DFT results

Within DFT-LDA, cubic Ge3N4 in I-43d is found to have a mean atomic volume of 11.2 Å³/atom. Sr2TiSnO6 in I4/m (-1.5% biaxial strain in the (100) plane) was studied in optB88-vdW, where its mean atomic volume equals 12.7 Å³/atom. Within DFT (PBEsol), orthorhombic B4NP2As in Amm2 (at 8 GPa) is found to have a mean atomic volume of 10.2 Å³/atom. Within DFT (PBEsol), orthorhombic Mn2Fe3 in Fmmm (+2.4% uniaxial strain along [010]) is found to have a mean atomic volume of 10.8 Å³/atom. monoclinic AgIn4 in C2/m was studied in DFT (PBEsol), where its mean atomic volume equals 23.3 Å³/atom. Within MS2, Nb is found to have a mean atomic volume of 18.1 Å³/atom. When it is measured, the volume is 17.98 Å³/atom (diffraction). Within MEAM (force field), L10 CuNi (+1% uniaxial strain along [100]) is found to have a mean atomic volume of 11.4 Å³/atom. rhombohedral TaNb2VN4 in R3m (at 1.5 GPa) was studied in PET-OMat-S (machine-learned potential), where its mean atomic volume equals 10.5 Å³/atom.